SevenNet-0 (machine-learned potential) predicts that Zr3Pd2NiAl3 in P-62m (-1% uniaxial strain along [11-20]) has a volume of 17.4 Å3/atom.

r2SCAN predicts that Ni$_2$Se$_3$ in R$\bar{3}$ (-1% (0001) biaxial strain) has a volume of 17.2 Å3/atom.

r2SCAN predicts that LaScAl$_2$O$_6$ in Imm2 (-0.8% (001) biaxial strain) has a volume of 10.2 Å3/atom.

HISS+SOC gives K2Al3 in I4/mmm a volume of 30.4 Å3/atom.

PBEsol gives Ba$_3$ZnSe$_4$ in R$\bar{3}$c (+0.8% uniaxial strain parallel to [0001]) a volume of 31.7 Å3/atom.

r2SCAN predicts that MgGa$_6$Al in P4/mmm (at p = 2.5 GPa) has a volume of 16.8 Å3/atom.

PET-OMat-S (machine-learned potential) predicts that Ta$_3$W$_3$Mo$_2$ in Immm (-1.2% uniaxial strain parallel to [001]) has a volume of 16.7 Å3/atom.

PBEsol gives CsRbLa2O4 in P-6m2 (-2% uniaxial strain along [1-100]) a volume of 19.7 Å3/atom.

MACE-MPA-0 (machine-learned potential) gives Al4NAs2Sb in R3m a volume of 21.3 Å3/atom.

PBEsol predicts that In$_3$Ga$_4$P$_3$Sb$_4$ in R3m (+1.5% uniaxial strain parallel to [0001]) has a volume of 27.5 Å3/atom.

SCAN predicts that CdSn$_2$Se$_3$ in Immm has a volume of 25.9 Å3/atom.

PBEsol predicts that GaAl$_4$BSb$_6$ in P3m1 has a volume of 27.3 Å3/atom.

PET-OMat-S (machine-learned potential) predicts that Cu$_2$GeSe$_3$ in Cmc2$_1$ (-1% (010) biaxial strain) has a volume of 22.0 Å3/atom. In the lab, unstrained Cu2GeSe3 (Cc) shows a volume of 21.48 Å³/atom (293 K, diffraction).

PET-OMat-S (machine-learned potential) gives Ag$_2$CuSn in P3m1 a volume of 18.6 Å3/atom.

r2SCAN gives Ti$_3$TaTl$_2$C$_2$ in P3m1 a volume of 15.4 Å3/atom.

mBEEF predicts that NbMoO$_5$ in P4/nmm has a volume of 14.4 Å3/atom.

HSE06+D3 gives NO$_2$ in P$\bar{1}$ (at p = 1.5 GPa) a volume of 12.1 Å3/atom. In the lab, NO2 (P21/c) at ambient pressure shows a volume of 13.54 Å³/atom (228 K, diffraction).

HSE06+D3 gives C$_7$H$_8$O$_2$Te in P$\bar{1}$ (-0.75% uniaxial strain parallel to [010]) a volume of 11.0 Å3/atom.

PBEsol gives Pt9LiAg2 in P-3m1 (-1.6% biaxial strain in the (0001) plane) a volume of 14.6 Å3/atom.

optPBE-vdW predicts that Fe$_3$Se$_4$ in Fd$\bar{3}$m (remark: not the ground state; doubtful) has a volume of 18.7 Å3/atom. In experiments on Fe3Se4 (C2/m), the volume is 17.70 Å³/atom (diffraction).

MACE-MPA-0 (machine-learned potential) predicts that CdNi$_4$Ga$_3$ in R$\bar{3}$m has a volume of 13.2 Å3/atom.

PBEsol gives Cs$_2$Lu$_2$Bi$_2$S in I4/mmm (+2.4% uniaxial strain parallel to [100]) a volume of 37.0 Å3/atom.

PBEsol predicts that CuAu-I-type MnPd has a volume of 14.0 Å3/atom. Experimentally, MnPd (P4/mmm) has a volume of 14.84 Å³/atom (diffraction).

PBEsol gives RbIn2TiCl6 in R3 (+0.75% biaxial strain in the (0001) plane) a volume of 30.4 Å3/atom.